Q: What does PBE+D4 give for Li$_3$Cd (space group Fm-3m, no. 225) (on the lattice of Li3Au)?
A: The calculated energy gap is 0.0 eV.

Task: estimate the PBEsol result for hafnium zirconate (space group P2$_1$2$_1$2, no. 18).
Answer: formation energy per atom -3.6 eV per atom

Task: estimate the PBE result for δ-molybdenum mononitride (space group P6$_3$mc, no. 186) (+0.75% biaxial strain in the (0001) plane).
Answer: lattice constant a 5.790 Å, lattice constant c 5.630 Å, volumetric mass density 8.938 g/cm^3, average nearest-neighbour interatomic distance 2.149 Å, distance from nitrogen to the closest atom in its first coordination shell 2.135 Å and maximum first-shell N–neighbour separation r$_{max}$ 2.231 Å
Experimentally, unstrained MoN (hexagonal) has a density of 9.18 g/cm³ (theoretical density). Experimentally, unstrained MoN (hexagonal, N superlattice, P63mc) has a = 5.725, c = 5.608 Å.

Q: What does PBE+D3(BJ) give for MgB2Br8 (space group P-3m1)?
A: The atomic volume is 30 Å³/atom.

Q: What does LDA (VWN) give for GdCuPb (space group P6$_3$/mmc, no. 194)?
A: The total magnetic moment per atom is 2.4 μB per atom.

Q: What does PET-MAD-S 1.6 (machine-learned potential) give for germanium (space group P4$_3$2$_1$2, no. 96)?
A: The atomic volume is 21 Å³/atom.
Experimentally, Ge (P43212) has a volume of 20.45 Å³/atom (diffraction).

Q: What does LAK give for Ta$_5$B$_2$Si (space group I4/mcm, no. 140) (on the lattice of V5B2Si)?
A: The calculated energy gap is 0.0 eV.

Q: What does rSCAN give for Cu$_2$InGaSe$_4$ (space group Aem2, no. 39) (remark: doubtful: it includes the strain energy of another functional's geometry)?
A: The ΔE relative to the I-4 configuration is 34.29 meV atom⁻¹.

Task: estimate the PBEsol result for BaSrHfZrO$_6$ (space group P4/nmm, no. 129).
Answer: formation energy per atom -3.4 eV per atom

Task: estimate the r2SCAN result for a nanosheet of InBCO (remark: doubtful).
Answer: E$_{vac}$ − E$_{CBM}$ 6.4 eV

Q: What does PBEsol give for AuGa$_8$Sb (space group C222, no. 21)?
A: The density of states within about 0.2 eV of the Fermi energy is 0.330 states/eV per atom.

Task: estimate the PBE result for TaMo7 (space group C2/m) (at 4 GPa).
Answer: density of states within about 0.2 eV of the Fermi energy 0.552 states/eV per atom

Q: What does rSCAN give for Ru$_3$Pt (space group Pm-3m, no. 221)?
A: The atomic volume is 14 Å³/atom.

Q: What does LDA give for wurtzite gallium monoarsenide?
A: The elastic stiffness coefficient c$_{33}$ is 164.9 GPa, the elastic stiffness coefficient c$_{44}$ is 36.50 GPa, the ν (Hill average) is 0.247, the empirically estimated Vickers hardness is 6.835 GPa, the longitudinal wave velocity of the polycrystalline aggregate is 4.964 km s⁻¹ and the shear sound speed (polycrystalline) is 2.877 km s⁻¹.
Experiment gives GaAs (F-43m) a Poisson's ratio of 0.25, a Knoop hardness of 7.5 GPa, a longitudinal speed of sound of 5150 m/s and a transverse speed of sound of 3.35 km/s (single crystal, 300 K, piezoelectrically active shear mode).

Q: What does r2SCAN give for antiperovskite Ti$_3$AlC?
A: The lowest Γ-point phonon frequency excluding acoustic modes (imaginary reported as negative) is 220.0 cm-1.

Q: What does MACE-MPA-0+D3(BJ) (machine-learned potential) give for TiSiC$_2$ (space group P3m1, no. 156) (-0.75% biaxial strain in the (0001) plane)?
A: The total energy per atom referenced to zero strain is 0.862 meV atom⁻¹ and the average of the two in-plane principal stresses (tension taken as positive) is -1.448 GPa.

Q: What does GFN1-xTB (tight binding) give for Ge$_3$C (space group P3m1, no. 156)?
A: The elastic stiffness coefficient c$_{33}$ is 195.8 GPa and the elastic stiffness coefficient c$_{44}$ is 36.56 GPa.

Q: What does rev-vdW-DF2 give for Zr$_4$AlC$_3$ (space group P6$_3$/mmc, no. 194)?
A: The calculated energy gap is 0.0 eV.

Q: What does WC give for a sheet of PbO?
A: The E$_{vac}$ − E$_{CBM}$ is 2.1 eV.

Q: What does LDA give for Hg$_5$Se$_2$Te$_3$ (space group R-3m, no. 166) (remark: doubtful)?
A: The density of states within about 0.2 eV of the Fermi energy is 0.492 states/eV per atom.

Q: What does r2SCAN give for Pb$_2$SeTe (space group Pm, no. 6) (+3% biaxial strain in the (010) plane, other dimensions held)?
A: The average nearest-neighbour interatomic distance is 3.049 Å, the distance from selenium to the closest atom in its first coordination shell is 2.936 Å and the maximum first-shell Se–neighbour separation r$_{max}$ is 3.566 Å.

Q: What does r²SCAN+D3(BJ) give for GeSSe (space group C2/m, no. 12)?
A: The volumetric mass density is 4.745 g/cm^3, the average nearest-neighbour interatomic distance is 2.456 Å, the lattice constant a is 13.46 Å, the cell length b is 3.508 Å, the lattice constant c is 6.049 Å and the β angle of the conventional unit cell is 115.8 degrees.
Experimentally, GeSSe (α) has a density of 4 g/cm³.

Q: What does PBE give for In4Ga4Se6TeS (space group Amm2)?
A: The lattice constant a is 6.427 Å, the cell length b is 11.59 Å, the lattice constant c is 11.61 Å, the volumetric mass density is 5.268 g/cm^3 and the average nearest-neighbour interatomic distance is 2.634 Å.

Q: What does PBE give for NaLaZr$_2$O$_6$ (space group Pmm2, no. 25) (at 9 GPa)?
A: The maximum first-shell La–neighbour separation r$_{max}$ is 2.705 Å and the ΔV/V$_0$ is -6.027 %.

Task: estimate the PBE result for MnSe (space group P63/mmc) (remark: not the ground state).
Answer: DOS spin polarization near E$_F$ 1.36 % and maximum spin magnetic moment on a single atom 3.815 μ_B

Task: estimate the SCAN result for rutile (titanium(IV) oxide) (at 10 GPa) (remark: doubtful: it includes the strain energy of another functional's geometry).
Answer: enthalpy relative to the P21/c phase 18.24 meV atom⁻¹

Q: What does LDA (VWN) give for IrRhNiAl$_3$ (space group P4mm, no. 99)?
A: The density of states within about 0.2 eV of the Fermi energy is 0.423 states/eV per atom.

Q: What does PBEsol give for MnFe$_2$Al (space group I4/mmm, no. 139)?
A: The lattice constant a is 3.959 Å, the lattice constant c is 5.589 Å, the volumetric mass density is 7.338 g/cm^3, the average nearest-neighbour interatomic distance is 2.423 Å, the distance from manganese to the closest atom in its first coordination shell is 2.423 Å and the maximum first-shell Mn–neighbour separation r$_{max}$ is 2.423 Å.

Task: estimate the HSE06 result for HfSiO4 (space group P-6m2).
Answer: calculated energy gap 6.3 eV
As measured, HfSiO4 (amorphous) has a band gap of 6.0 eV.

Task: estimate the r2SCAN result for Hf3ZrO8 (space group Amm2) (-0.8% biaxial strain in the (100) plane).
Answer: atomic volume 11 Å³/atom

Task: estimate the PET-MAD-S 1.6 (machine-learned potential) result for SrPd$_2$As$_2$ (space group I4/mmm, no. 139) (at 2 GPa).
Answer: atomic volume 19 Å³/atom

Task: estimate the r2SCAN result for ZrTi$_5$C$_2$N$_2$ (space group C2, no. 5).
Answer: atomic volume 12 Å³/atom